Calculated properties

With DFT (PBEsol), we obtain for AlCuPt<sub>2</sub> in I-4m2 (lattice fixed to that of Ag<sub>2</sub>CuAl) a density of states N(E) averaged over approximately E<sub>F</sub> ± 0.2 eV of 0.391 states/eV per atom, a Fermi velocity averaged over the Fermi surface of 6.523 10⁵ m/s, a free-carrier plasma energy in the c direction of 7.133 eV, a ρ<sub>0λ</sub> averaged over transport directions of 11.02 10⁻¹⁶ Ω m², a product of resistivity and electron mean free path in the ab plane of 15.90 10⁻¹⁶ Ω m² and a ρ<sub>0</sub> × λ (∥ c) of 6.824 10⁻¹⁶ Ω m².

Calculations on TaZrC<sub>2</sub> in R-3m with MACE-MPA-0 (machine-learned potential) yield an average volume per atom of 12.0 A^3/atom.

With DFT (PBEsol), we obtain for ReW<sub>2</sub> in Fmmm a maximum first-shell bond length around rhenium of 2.715 Å.

Calculations on ordered Hf<sub>0.5</sub>Zr<sub>0.5</sub>C in Cm with r2SCAN+rVV10 yield a density of states N(E) averaged over approximately E<sub>F</sub> ± 0.4 eV of 0.129 states/eV per atom.

With DFT (PBE), we obtain for InAg<sub>2</sub> in P6<sub>3</sub>/mmc a density of 9.253 g cm⁻³, an average nearest-neighbor distance ⟨d<sub>NN</sub>⟩ of 2.838 Å, an a of 4.836 Å, a unit cell dimension c of 5.857 Å and a mean first-shell distance at the Ag site of 3.074 Å.

Calculations on Ti<sub>3</sub>SrBa<sub>2</sub>O<sub>9</sub> in Cmmm (-3.6% [010] uniaxial strain) with rigid-ion Morse (force field) yield an elastic strain energy of 13.20 meV per atom and a σ<sub>uniaxial</sub> (tensile > 0) of -9.574 GPa.

Calculations on AlIn<sub>2</sub>N<sub>3</sub> in P-3m1 (+1.2% [11-20] uniaxial strain) with MACE-MPA-0 (machine-learned potential) yield an elastic strain energy of 1.205 meV per atom and a σ<sub>uniaxial</sub> (tensile > 0) of 2.775 GPa.

Calculations on MgGeN<sub>2</sub> in R3m (-1.6% equibiaxial strain in (0001)) with WC yield an average volume per atom of 12.0 A^3/atom.

With DFT (PBE), we obtain for AlB2 in P6/mmm an average volume per atom of 8.6 A^3/atom.

Calculations on a nanosheet of ordered GaTe<sub>0.5</sub>Se<sub>0.25</sub>S<sub>0.25</sub> (ε<sub>xx</sub> = +2%, other strain components zero, x ∥ shortest lattice vector) with DFT (PBE) yield a calculated band gap of 1.42 eV.

Calculations on B2NP in P3m1 with PET-OMat-S (machine-learned potential) yield a softest optical mode frequency at q = 0 (negative if unstable) of 269.3 cm⁻¹.

With DFT (PBE), we obtain for CrLuO<sub>3</sub> in R-3c an average volume per atom of 10.8 A^3/atom.

Calculations on NiZrH<sub>2</sub> in Cmmm with PET-OMat-S (machine-learned potential) yield a shear modulus (VRH average) of 51.58 GPa, a modulus of elasticity (Hill average) of 138.1 GPa, an isotropic Poisson ratio (VRH) of 0.339, a longitudinal acoustic velocity (polycrystalline average) of 5.477 km s⁻¹, a polycrystalline shear wave velocity of 2.705 km s⁻¹ and a Debye temperature Θ<sub>D</sub> from the average sound velocity of 435.5 K.

With DFT (PBEsol), we obtain for InSc<sub>2</sub>YN<sub>4</sub> in I-4m2 (-1% [001] uniaxial strain) (remark: doubtful) an ε<sub>∞</sub> (isotropic average) of 10.51 and an orientationally averaged refractive index in the long-wavelength limit of 3.242.

Calculations on LiAsO3 in R-3c (+0.5% biaxial strain in the (0001) plane) with DFT (PBEsol) yield an average volume per atom of 11.1 A^3/atom. Experimentally, unstrained LiAsO3 (R-3) has a volume of 9.48 Å³/atom (diffraction).

Calculations on gamma-Si<sub>3</sub>N<sub>4</sub> (-0.5% equibiaxial strain in (001)) with DFT (PBEsol) yield a calculated band gap of 3.30 eV. When unstrained Si3N4 (c (cubic), Fd-3m) is measured, the band gap is 4.8 eV.